orthorhombic lanthanum indium oxide / vdW-DF3-opt2 / energy of formation -2.71 eV per atom
B2 ScCu in Pm-3m / PBE / energy of formation -0.29 eV per atom
wurtzite aluminium nitride / r2SCANh / computed band gap 5.67 eV [observed: band gap = 6.2 eV (2H, direct)]
wurtzite cadmium(II) sulfide in P63mc / PBE+D3 / highest phonon at Γ with LO-TO splitting 294 cm⁻¹ [observed: zone-centre LO phonon = 305 cm⁻¹ (wurtzite, A1, approximate)]
211 MAX phase AlTa2C / r2SCAN+D4 / energy of formation -0.60 eV per atom
rock-salt rubidium hydride in Fm-3m / r2SCAN / volume 27.3 Å³ per atom [observed: volume = 27.35 Å³/atom (298 K, diffraction)]
B2 zirconium cobalt / r2SCAN+D3 / volume 16.2 Å³ per atom [observed: volume = 16.29 Å³/atom (diffraction)]
Bi2WO6 in Pca21, on the r2SCAN structure / HSE06 / computed band gap 3.36 eV
rock-salt BaO in Fm-3m / MS2 (remark: without LO-TO splitting) / top optical phonon 62 cm⁻¹ [observed: highest zone-centre phonon = 146 cm⁻¹ (infrared TO mode)]
GaTi2N in P63/mmc / r2SCAN0 / volume 12.7 Å³ per atom
orthorhombic diarsenic pentoxide / r2SCAN0 / computed band gap 5.25 eV
lithia in Fm-3m, based on the r2SCAN crystal structure / evGW0 / computed least direct gap 9.10 eV
CdCl2-type nickel dichloride in R-3m / RPBE (remark: it relaxed far from the starting structure) / volume 26.3 Å³ per atom [observed: volume = 20.31 Å³/atom (diffraction)]
ZnNa2Ge2S6 in Cc / r2SCAN+D3 / volume 22.6 Å³ per atom [observed: volume = 22.68 Å³/atom (293 K, diffraction)]
orthorhombic yttrium trifluoride / vdW-DF-cx / energy of formation -4.24 eV per atom [observed: formation enthalpy = -1718.8 kJ/mol (298 K)]
YCu2 in Imma / r2SCANh / energy of formation -0.23 eV per atom
chalcopyrite copper aluminium diselenide in I-42d / PBE / lattice constant a 5.648 Å / lattice constant c 11.153 Å [observed: a = 5.617, c = 10.92 Å (chalcopyrite, 298 K)]
gahnite (zinc aluminate) / vdW-DF-cx / elastic constant C33 287 GPa / elastic constant C44 139 GPa / elastic constant C66 139 GPa [observed: C44 = 139 GPa (spinel, single crystal, 298 K, Brillouin scattering)]
α-quartz-type gallium orthoarsenate in P3121 / r2SCAN+D4 / bulk modulus 40 GPa
gadolinium orthoferrite (GdFeO3) / optB86b-vdW / elastic constant C33 262 GPa / elastic constant C44 80.4 GPa / elastic constant C66 105 GPa
strontium zirconium oxide in Pnma / rVV10 / energy of formation -3.53 eV per atom [observed: formation enthalpy = -1778.2 kJ/mol (298 K)]
clathrate-I Au3Ba4Ge20 / vdW-DF3-opt2 / energy of formation -0.35 eV per atom
2-manganese tetraphosphide / B3LYP / volume 15.1 Å³ per atom [observed: volume = 14.61 Å³/atom (diffraction)]
Fe2Ta in P63/mmc / revPBE+D3 / lattice constant a 4.710 Å / lattice constant c 7.766 Å [observed: a = 4.81, c = 7.86 Å (C14)]